CaCoOS [Cmc21] (+1.5% shear strain between [010] and [100]) was studied in r2SCAN+rVV10, where its net spin moment equals 0.00 Bohr magnetons per atom.
B₂PAs [No. 122] was studied in DFT-PBEsol (remark: without LO-TO splitting), where its maximum zone-center phonon frequency (no LO-TO splitting) equals 790 cm⁻¹.
SnY₂CaO₆ [No. 146] (biaxial ε∥ = +1.5%, (101̄0) plane) was studied in r2SCAN+rVV10, where its atomic volume equals 14.0 Å³/atom.
Within rev-vdW-DF2, Mg2Hg3S5 [R-3m] is found to have a mean density of states in a window of roughly ±0.2 eV centred on EF of 0.331 states/eV per atom.
Within DFT-HSE06, GaTi₂O [No. 160] is found to have an atomic volume of 12.6 Å³/atom.
Within PET-OMat-S+D3(BJ) (machine-learned potential), AlN [P42/mnm] (at 3 GPa) is found to have an atomic volume of 10.7 Å³/atom. Measurements on AlN (P63mc) at ambient pressure find a volume of 10.43 Å³/atom (diffraction).
Al₂Ga₃N₄P [No. 8] was studied in DFT-HSE06, where its calculated VBM–CBM gap equals 1.32 eV.
Within GFN1-xTB (tight binding), Ga2AlBP4 [R3m] is found to have an atomic volume of 19.6 Å³/atom.
HgCd₃SeTe₃ [No. 160] was studied in r2SCAN+D3(BJ), where its atomic volume equals 33.1 Å³/atom.
Within DFT-HSE06, SnAg₂BaS₂Te₂ [No. 5] is found to have a mass per unit volume of 5.379 g/cc, an average nearest-neighbor distance of 2.635 angstrom, a lattice constant a of 10.29 angstrom, a lattice constant b of 8.569 angstrom, a cell length c of 7.278 angstrom and a β angle of the conventional unit cell of 130.4 degrees.
Cu2ScAlCl8 [C2] was studied in DFT-PBEsol (remark: doubtful: it relaxed to a cell whose proportions differ from the given one's by over 8%), where its polycrystalline longitudinal sound velocity equals 2.348 km/s, its polycrystalline transverse sound velocity equals 1.437 km/s and its Debye temperature ΘD from the average sound velocity equals 161.0 K.
CdPSeTe₂ [No. 12] was studied in HSE06+D3, where its avg. 1NN shell distance (Te site) equals 2.433 angstrom.